First-principles data

| Compound | Space group | System | measured | Method | Remark | Result |
|---|---|---|---|---|---|---|
| TaNb3C2N2 | I4/mmm | -1.5% biaxial strain in the (001) plane, other dimensions held | - | SCAN | - | density of states within about 0.2 eV of the Fermi level 0.384 states/eV per atom |
| In2GaAs2Sb | P-3m1 | -0.8% biaxial strain in the (0001) plane | - | r²SCAN | without LO-TO splitting | highest zone-center phonon frequency 151 cm⁻¹ |
| BiGeS4Sb | R3m, No. 160 | - | - | LDA | - | formation energy -0.32 eV per atom |
| TaGe2 | P6222 | +2.25% biaxial strain in the (0001) plane | unstrained TaGe2 (P6222): volume 15.79 Å³/atom (diffraction) | PBEsol | - | volume 16.4 Å³ per atom |
| gray selenium (Se) | - | under biaxial strain of -2.4% in the (0001) plane | unstrained Se (P3121): volume 27.26 Å³/atom (diffraction) | MACE-MPA-0+D3(BJ) (machine-learned potential) | doubtful: it relaxed to a cell whose proportions differ from the given one's by over 8% | volume 27.9 Å³ per atom |
| BaHf2O6Pb | Pmm2, No. 25 | - | - | SevenNet-l3i5 (machine-learned potential) | without LO-TO splitting | highest zone-center phonon frequency 687 cm⁻¹ |
| LiBiSe3 | R-3c | - | - | PBEsol | without LO-TO splitting | highest zone-center phonon frequency 392 cm⁻¹ |
| As2O7Si | P63/m, No. 176 | - | - | PBE | - | mean electron effective mass 0.55 electron masses |
| Co3Ge2SiTi3 | P-6, No. 174 | +1.5% shear deformation between [11-20] and [1-100] | - | PET-OMat-S (machine-learned potential) | - | energy relative to the unstrained cell 0.726 meV/atom; shear stress 1.154 GPa |
| pyrochlore cadmium pyrotantalate | - | - | volume 12.71 Å³/atom (diffraction) | PET-OMat-S+D3(BJ) (machine-learned potential) | - | volume 13.0 Å³ per atom |
| CoMnSb2V2 | R3m, No. 160 | - | - | MACE-MPA-0 (machine-learned potential) | - | bulk modulus 150 GPa |
| HfWTi3C5 | R3m | +1% uniaxial strain along [0001] | - | PBE | - | density of states within about 0.2 eV of the Fermi level 0.222 states/eV per atom |
| Cd2MgS3 | P3m1, No. 156 | under biaxial strain of +1.2% in the (0001) plane | - | PBEsol | - | hole mass (harmonic mean over directions) 0.394 m_e; energy relative to the unstrained cell 2.112 meV/atom; mean in-plane stress, positive in tension 1.207 GPa |
| 2H-gallium phosphide | - | - | GaP (P63mc): band gap 2.19 eV (nanostructure, film, 10 K, photoluminescence excitation) | GW (G₀W₀@PBE) | - | calculated band gap 2.15 eV |
| herzenbergite (tin monosulfide) | - | uniaxial strain ∥ [001]: +1% | unstrained SnS (orthorhombic, Pnma): hole mass 0.95 m_e (density-of-states) | revPBE | - | hole mass (harmonic mean over directions) 0.309 m_e |
| ZrSiTe | P4/nmm | -2% uniaxial strain along [110] | - | PBE+D3(BJ) | - | lowest optical phonon at the zone centre (negative if imaginary) 86.48 cm⁻¹ |
| CdZnPt2F12 | P-1 | - | - | PBE | - | longest distance from Cd to its first shell of neighbours 2.264 Å |
| AsNaTi | P4/nmm, No. 129 | - | - | PBEsol | - | formation energy -0.58 eV per atom |
| Hg3O14Pb3Sb2W | P321, No. 150 | - | - | PBE | doubtful | mean electron effective mass 0.97 electron masses |
| BaSr2MgGe2O8 | P-3m1 | - | - | PBE | - | lattice constant a 5.684 Å; lattice constant c 7.191 Å; density 5.036 g/cm³; mean distance to the nearest neighbour 1.951 Å; shortest distance from Ba to its first shell of neighbours 2.859 Å; longest distance from Ba to its first shell of neighbours 2.859 Å |
| GeN4SiSn | Pm, No. 6 | under biaxial strain of +1% in the (001) plane | - | HSE06@PBE | - | calculated band gap 2.77 eV |
| Mn5Ni2O12V | C2/m, No. 12 | - | - | PBE+U | - | net magnetic moment 1.20 μB per atom |
| N2TaW | Pmm2, No. 25 | - | - | vdW-DF2 | - | calculated band gap 0.00 eV |
| pyrochlore cadmium osmate | - | - | - | WC | - | density of states within about 0.4 eV of the Fermi level 0.546 states/eV per atom |